Tb2SiO4Se (Pbcm): calculated and measured properties

### Volume
| source | value | notes |
|---|---|---|
| r2SCAN meta-GGA | 14.17 Å³/atom | calculated |
| measured | 14.25 Å³/atom | 153 K, diffraction |